How well do first-principles methods describe Y2P4O13 (C2221)?

Volume: calculated: r2SCAN 13.81 Å³/atom; r²SCAN+rVV10 13.62 Å³/atom | measured: 13.56 Å³/atom (diffraction)